First-principles data

- Cd2S2SeZn [I4mm]: LDA average volume per atom 18.7 Å^3/atom
- PW [I41md]: SevenNet-0 (machine-learned potential) average volume per atom 14.6 Å^3/atom; vs experiment: PW (Pnma): volume = 14.39 Å³/atom (diffraction)
- Li8O8SiSn [Amm2]: r²SCAN average volume per atom 9.7 Å^3/atom
- Cd3Te5Zn2 [Cm], -1.6% biaxial strain parallel to (100): PET-OMAD-S (machine-learned potential) average volume per atom 31.1 Å^3/atom